First-principles data

compound  system  experimental value  theory  remark  calculated largest gap near E_F [eV]
stannite Cu2ZnGeSe4  Mg_{Zn}, 1 in 4  undoped Cu2ZnGeSe4 (I-4): band gap 1.38 eV (powder, diffuse reflectance)  r2SCAN0  doubtful  1.730